When K2MgWO2(PO4)2 (P1) is calculated with DFT-r2SCAN, the V/N is 14.1 Å3/atom. Experiment gives it a volume of 14.05 Å³/atom (293 K, diffraction).